compound  symmetry  case  expt.  theory  B0 [GPa]
TiIr3  I4/mmm  -  -  PBEsol  321
MgZnS2  P-4m2  -  -  PBEsol  68
rock-salt CsF  -  -  bulk modulus = 23.5 GPa (NaCl structure, 298 K, adiabatic)  PBEsol  26
fcc Ca  Fm-3m  at 1.5 GPa  Ca (Fm-3m) at ambient pressure: bulk modulus = 17.6 GPa  PET-OMAD-S (machine-learned potential)  22
Al2NP  R3m  under biaxial strain of -1.6% in the (0001) plane  -  PBE+D3(BJ)  122
KTaO3  Pm-3m  -  bulk modulus = 230 GPa  PBEsol  204
NbVMo  I4mm  -  NbVMo (alloy, Im-3m): bulk modulus = 223.1 GPa (from elastic constants measured by in-situ neutron diffraction)  PBEsol  215
face-centered cubic Pd  -  -  bulk modulus = 181 GPa (fcc, 298 K)  PBEsol  205
rock-salt BaSe  -  under 1 GPa pressure  BaSe (Fm-3m) at ambient pressure: bulk modulus = 43.4 GPa  PBEsol  45
CsCl-type SiOs  -  -  -  AM05  326
WSiC2  P-4m2  -  -  MACE-MPA-0 (machine-learned potential)  199
LaScO3  P-6m2  -  -  PBEsol  116
CaGaSiH  P3m1  -  -  PBEsol  59
TaAs2  C2/m  -  -  PBEsol  147
RuIr  P-6m2  -  -  PBEsol  373
pyrite FeS2  -  under 5 GPa pressure  FeS2 (Pa-3) at ambient pressure: bulk modulus = 142.7 GPa (295 K, Voigt-Reuss-Hill average of measured elastic constants)  PBEsol  206
InGaN2  R-3m  -  -  PET-OMAD-S (machine-learned potential)  195
Cr  Im-3m  -  bulk modulus = 160 GPa (bcc)  PBEsol  284
Ca2AsI  R-3m  -  -  PET-OMAD-S (machine-learned potential)  30
CsCl-type NiAl  -  -  bulk modulus = 158 GPa  PBEsol  173
BaGeF6  R-3m  -  -  PET-OMAD-S (machine-learned potential)  54
K3LiBr4  Pm-3m  -  -  PBEsol  18
LiPdGa2  Fm-3m  -  -  PBEsol  99
W2RuPt  Pmm2  -  -  PBEsol  328